Simulation summary

rhombohedral dibismuth tritelluride (Bi₂Te₃) in R3̄m, 2D sheet, 2-layer stack by HSE06@PBE → computed band-gap energy 0.85 eV; vs measured: Bi2Te3 (R-3m): band gap = 0.1 eV (film, 2 layers, Scanning tunnelling spectroscopy)
GaAlO3 in Cm, N substituting for O (next to 1 Al and 2 Ga), 1 in 18 by DFT-PBE → lattice parameter along the a axis 12.34 Å, b-axis length 3.020 Å, lattice parameter c 5.740 Å, average distance from the dopant site to its 3 nearest neighbors 1.883 Å, volume change per atom 0.768 %
orthorhombic MgCdZn₃Se₅ in Imm2 by DFT-PBEsol → average volume per atom 24.2 Å^3/atom
monoclinic Hf₂ZrSe₃Te₃ in Cm, 2D sheet, number of layers: 1 by PBE+D3(BJ) → cleavage energy Ecl 0.45 J/m²
cubic MgNi₂Sn in Fm3̄m by MACE-MPA-0 (machine-learned potential) → average volume per atom 14.6 Å^3/atom; vs measured: volume = 14.17 Å³/atom (diffraction)
orthorhombic TiVSi₄ in Amm2, (010)-oriented surface, 3.5 Å thick by DFT-PBEsol → work function Φ 4.64 eV
hcp Pb in P63/mmc, (0001) surface, 8.7 Å film by optB88-vdW → work function Φ 3.97 eV; vs measured: Pb (Fm-3m): work function = 4.25 eV
cristobalite-type germanium(IV) oxide in P4₁2₁2, (001)-oriented surface, 11.0 Å thick by DFT-PBE → γ_surf 1.41 J/m²